Computed values

trigonal Ti2ZrC3 in P-3m1, trigonal; DFT-PBE; DOS within ~0.2 eV of EF: 0.150 states/eV per atom
cubic Pt3Lu in Pm-3m, cubic, at the lattice parameters of ScPt3; optB88-vdW; DOS within ~0.2 eV of EF: 0.675 states/eV per atom; mean Fermi velocity ⟨vF⟩: 4.029 10⁵ m/s
rock-salt HfN, biaxially strained by +3% in the (001) plane; DFT-r2SCAN; DOS within ~0.2 eV of EF: 0.306 states/eV per atom; mean Fermi velocity ⟨vF⟩: 10.68 10⁵ m/s; Drude ħω_p (rms average over x, y and z): 8.984 eV; Drude plasma frequency for light polarized in the basal plane: 8.835 eV; c-axis unscreened plasma energy: 9.274 eV; orientationally averaged ρλ figure of merit: 6.832 10⁻¹⁶ Ω m²; vs experiment: HfN (Fm-3m): plasma energy 8.01 eV (film, 295 K, Drude-Lorentz fit to published optical spectra), plasma energy 8.09 eV (film, 295 K, Drude-Lorentz fit to published optical spectra)
C15 BiAu2; DFT-PBEsol; DOS within ~0.2 eV of EF: 0.227 states/eV per atom; G_VRH: 28.68 GPa; isotropic Young's modulus in the Voigt–Reuss–Hill (VRH) scheme: 79.86 GPa; elastic tensor component C11: 154.5 GPa; elastic tensor component C12: 107.7 GPa; elastic tensor component C44: 32.86 GPa
CaCu5-type Cu5Y in P6/mmm, hexagonal; AM05; DOS within ~0.2 eV of EF: 0.502 states/eV per atom
alpha-Ta2C in P-3m1, -1.2% biaxial strain in the (0001) plane; DFT-r2SCAN; DOS within ~0.2 eV of EF: 0.222 states/eV per atom; Drude ħω_p (rms average over x, y and z): 3.862 eV; Drude plasma frequency for light polarized in the basal plane: 3.729 eV; c-axis unscreened plasma energy: 4.115 eV; orientationally averaged ρλ figure of merit: 22.24 10⁻¹⁶ Ω m²; ρ0λ within the basal plane: 23.53 10⁻¹⁶ Ω m²
hexagonal close-packed La; PBEsol+SOC; DOS within ~0.2 eV of EF: 1.910 states/eV per atom
body-centered tetragonal In, +3% strain applied along the [100] axis; DFT-PBEsol; DOS within ~0.2 eV of EF: 0.445 states/eV per atom; mean Fermi velocity ⟨vF⟩: 14.99 10⁵ m/s; Drude ħω_p (rms average over x, y and z): 10.74 eV; orientationally averaged ρλ figure of merit: 6.898 10⁻¹⁶ Ω m²; uniaxial stress σ (positive in tension): 0.442 GPa; vs experiment: unstrained In (I4/mmm): plasma energy 10.9 eV (unrestricted Drude plus two-Lorentz fit)